formula; space group; case; functional; remark; result; experimental value
PtNi4Zn; Cmmm; spins ferromagnetic; r2SCAN-L; -; "density of states within about 0.2 eV of the Fermi level 1.032 states/eV per atom; spin polarisation near the Fermi level -61.38 %; largest spin moment on one atom 0.544 μB"; -
PuB12 (plutonium dodecaboride); Fm-3m; uniaxial strain ε = +3% along [001]; PBEsol+SOC; -; theoretical band gap 0.0 eV; -
CaSnS3; Cmcm; same cell size and shape as SrSnS3; DFT-r2SCAN; -; "mean distance to the nearest neighbour 2.643 Å; mean distance from the Ca site to its 8 nearest neighbours 3.046 Å"; -
NaLa2TlSe3S; P1; -; PET-MAD-S 1.6 (machine-learned potential); -; "transverse speed of sound in a polycrystal 1.893 km/s; elastic Debye temperature 202.0 K"; -
MoAu5; Cmmm; on the lattice of MoRh5; DFT-PBEsol; -; net magnetic moment 0.1 μB per atom; -
SrCoPdO6; P-31m; +2% [0001] uniaxial strain, lateral dimensions fixed; DFT-HSE06; -; largest spin moment on one atom 1.044 μB; -
SrCu; P63/mmc; -; optPBE-vdW; -; density of states within about 0.2 eV of the Fermi level 0.569 states/eV per atom; -
Rb2GeH5F; I4mm; same cell size and shape as Rb2SiH5F; DFT-PBEsol; -; "elastic constant C33 27.18 GPa; elastic constant C44 9.93 GPa; Poisson's ratio (Hill average) 0.296; longitudinal speed of sound in a polycrystal 3.146 km/s; transverse speed of sound in a polycrystal 1.693 km/s; elastic Debye temperature 229.3 K"; -
WMo2CrC4; Pmm2; Pmm2 ordering, 67% unlike pairs; TM; -; density of states within about 0.4 eV of the Fermi level 0.253 states/eV per atom; -
MoCu8; I4/mmm; -; DFT-PBEsol; -; volume 12 Å³ per atom; -
HfVCSi; R3m; -; DFT-r2SCAN; -; formation energy -0.5 eV per atom; -
MgRh2Zn3Si2; P3m1; -; PET-OMat-S (machine-learned potential); -; formation energy -0.5 eV per atom; -
YMn2Co2; I4/mmm; on the lattice of YTi2Co2; DFT-PBEsol; -; "mean distance to the nearest neighbour 2.497 Å; mean distance from the Mn site to its 4 nearest neighbours 2.423 Å"; -
Cd4SSe3; P4/mmm; -; PET-OMAD-S (machine-learned potential); -; formation energy -0.5 eV per atom; -
TiFe3PtNi; Amm2; -; vdW-DF2; doubtful: it includes the strain energy of another functional's geometry; formation energy -0.1 eV per atom; -
Ge5SSe3Te; R3m; R3m ordering, 7% unlike pairs; SevenNet-l3i5 (machine-learned potential); -; energy relative to the R3m order with 29% unlike pairs -0.420 meV/atom; -
Ta2W3; R-3m; uniaxial strain ε = -4.5% along [0001]; r2SCAN-L; -; theoretical band gap 0.0 eV; -
BaIrRh2In4; R-3m; -; r2SCAN+SOC; doubtful: it includes the strain energy of another functional's geometry; formation energy -0.4 eV per atom; -
GeIn2S4; I-4m2; -; DFT-PBEsol; -; density of states within about 0.2 eV of the Fermi level 0.170 states/eV per atom; -
Zr5IrGa2; I4/mmm; -; optB88-vdW; -; density of states within about 0.2 eV of the Fermi level 0.810 states/eV per atom; -
CuFe4AlTe8; P-42m; -; PET-OMat-S (machine-learned potential); not the ground state; formation energy 0.1 eV per atom; -
double perovskite La2FeCoO6; R-3; -; DFT-r2SCAN; -; "lattice constant a 5.491 Å; lattice constant c 13.19 Å; density 7.069 g/cm³; mean distance to the nearest neighbour 2.032 Å; shortest distance from La to its first shell of neighbours 2.434 Å; longest distance from La to its first shell of neighbours 2.744 Å"; -
γ-MoNi3; -; -; optB88-vdW; -; volume 12 Å³ per atom; volume = 11.90 Å³/atom (diffraction)
Sr2Li2STeF2; P4mm; -; DFT-HSE06; -; "theoretical smallest direct gap 3.311 eV; median energy of the optical transitions 7.094 eV"; -